Computed values

SmPt2Zn2 in #123
functional: r²SCAN
polycrystalline shear wave velocity: 1.792 km/s
θD from elastic constants: 224.1 K

Nb8Fe in #69
functional: MACE-MPA-0 (machine-learned potential)
Hill-averaged shear modulus GH: 31.01 GPa
Young's modulus E in the Hill approximation: 87.99 GPa
ν_VRH: 0.419
longitudinal wave speed cL in a polycrystal: 5.130 km/s
polycrystalline shear wave velocity: 1.917 km/s
θD from elastic constants: 249.6 K

Fe2CoPd in #65, +0.5% biaxial strain in the (001) plane
functional: GGA-PBEsol
total magnetic moment per atom: 1.87 Bohr magnetons per atom

V5Nb3 in #123
functional: r²SCAN
density of states within about 0.2 eV of the Fermi energy: 1.540 states/eV per atom

Fe5Ir in Amm2, +0.75% shear strain between [100] and [001]
functional: SevenNet-0 (machine-learned potential)
remark: doubtful: it relaxed to a cell whose proportions differ from the given one's by over 8%
strain energy: 0.076 meV atom⁻¹
shear stress component: 0.267 GPa

Hf2ZrS5Se in #156
functional: r2SCAN+D3(BJ)
E_onset (α = 10 μm⁻¹): 2.045 eV
R at 589 nm: 37.15 %
n at 589 nm: 4.020
imaginary refractive index (589 nm): 0.619
n at 193 nm: 2.388
imaginary refractive index (193 nm): 1.835

Li2ReBr6 in P-31m
functional: rVV10
remark: not the ground state
stiffness matrix element C44: 3.98 GPa
highest spin moment of any atom: 2.116 Bohr magnetons
ν_VRH: 0.290

langasite-type Sr3Fe3Si2NbO14, spins up-up-down
functional: OFR2
total magnetic moment per atom: 0.22 Bohr magnetons per atom

AgHg2GaS4 in I-42m
functional: r²SCAN
remark: without LO-TO splitting
highest optical phonon frequency at Γ: 332 cm^-1

hcp Cu
functional: rSCAN
calculated band gap: 0.00 eV
experimental value: Cu (Fm-3m): band gap 0 eV (a metal, no gap)

L12 Pt3Ag
functional: vdW-DF3-opt2
⟨vF⟩: 4.241 10⁵ m/s

MoAg in #166
functional: HSE
remark: doubtful: it includes the strain energy of another functional's geometry
structural energy difference relative to the Pmma form: 13.76 meV atom⁻¹

Ge in #206
functional: r²SCAN
density of states within about 0.2 eV of the Fermi energy: 0.170 states/eV per atom

Cd2Sn2HgTe5 in P-1, P-1 order with 56% unlike pairs
functional: GGA-PBEsol
enthalpy of formation: -0.25 eV atom⁻¹

Cu3Ag6In2 in #12
functional: MACE-MPA-0 (machine-learned potential)
Hill-averaged shear modulus GH: 19.64 GPa
Young's modulus E in the Hill approximation: 54.57 GPa
ν_VRH: 0.390
longitudinal wave speed cL in a polycrystal: 3.394 km/s
polycrystalline shear wave velocity: 1.444 km/s
θD from elastic constants: 188.6 K

Hf3GeN in #63, -0.8% biaxial strain in the (100) plane
functional: r²SCAN
V/N: 15.9 Å^3/atom

HfSn2SSe5 in #156, -0.75% uniaxial strain along [1-100]
functional: r2SCAN+D3(BJ)
V/N: 25.4 Å^3/atom

Ag7Pb3 in C2/m
functional: r²SCAN
crystal density: 10.99 g/cm3
mean nearest-neighbor separation: 2.984 Å
a-axis lattice constant: 15.85 Å
unit-cell parameter b: 4.378 Å
unit cell dimension c: 6.143 Å
β angle of the conventional unit cell: 102.6 degrees

Co3GeSi in #63, -2.4% biaxial strain in the (001) plane
functional: GGA-PBEsol
a-axis lattice constant: 2.730 Å
unit-cell parameter b: 11.34 Å
unit cell dimension c: 7.361 Å
crystal density: 8.086 g/cm3
mean nearest-neighbor separation: 2.277 Å
minimum distance from Si to its nearest neighbors: 2.235 Å

BaBi2Al2O7 in R32
functional: GGA-PBEsol
V/N: 17.6 Å^3/atom

FeCuC5N6O in #107, +1.6% biaxial strain in the (110) plane
functional: r²SCAN
total magnetic moment per atom: 0.07 Bohr magnetons per atom

Cu2CrSe4 in Ama2
functional: r2SCAN+rVV10
total magnetic moment per atom: 0.15 Bohr magnetons per atom

Ba4As2O in #107
functional: GGA-PBEsol
stiffness matrix element C33: 68.05 GPa
stiffness matrix element C44: 12.51 GPa
ν_VRH: 0.310
longitudinal wave speed cL in a polycrystal: 3.455 km/s
polycrystalline shear wave velocity: 1.813 km/s
θD from elastic constants: 190.7 K

RbZn4As3 in #123, +1% biaxial strain in the (001) plane, other dimensions held
functional: GGA-PBEsol
remark: doubtful: differences from other cells or methods may come from unequal k-meshes, smearings or other settings
min. optical phonon freq. at Γ (imag. as negative): 19.73 cm^-1

HfZrMoTiO8 in #16, -0.8% uniaxial strain along [010]
functional: HSE
longest O bond length in the first coordination shell: 2.156 Å
average transverse strain: 0.207 %

MnCu4Hg5 in P4/mmm
functional: r²SCAN
total magnetic moment per atom: 0.41 Bohr magnetons per atom

Fe3Co3Pt4 in #156
functional: r2SCAN+rVV10
total magnetic moment per atom: 1.54 Bohr magnetons per atom

RuCoNi2 in #44, +1.5% uniaxial strain along [001], other dimensions held
functional: r²SCAN
density of states within about 0.2 eV of the Fermi energy: 0.915 states/eV per atom
⟨vF⟩: 2.938 10⁵ m/s
near-EF spin polarization: -54.53 %
highest spin moment of any atom: 1.896 Bohr magnetons

Cr4AlN3 in #194
functional: GGA-PBEsol
density of states within about 0.4 eV of the Fermi energy: 0.928 states/eV per atom
near-EF spin polarization: 36.80 %
highest spin moment of any atom: 2.063 Bohr magnetons

ReVS2Se2 in #187
functional: vdW-DF-cx
density of states within about 0.2 eV of the Fermi energy: 0.879 states/eV per atom
highest spin moment of any atom: 0.000 Bohr magnetons

MnTe in P42/mnm
functional: GGA-PBEsol
remark: not the ground state
density of states within about 0.2 eV of the Fermi energy: 0.520 states/eV per atom
near-EF spin polarization: -56.61 %
highest spin moment of any atom: 4.273 Bohr magnetons
experimental value: MnTe (NiAs type, P63/mmc): ordered moment 5 μB (for Mn)

CH3Cl in #14, at 2 GPa
functional: rVV10
electron band mass: 1.38 m0